Benchmark for C18H18N2 (P-1)

Volume: calculated: r2SCAN+rVV10 9.02 Å³/atom | experiment: 9.76 Å³/atom (200 K, diffraction)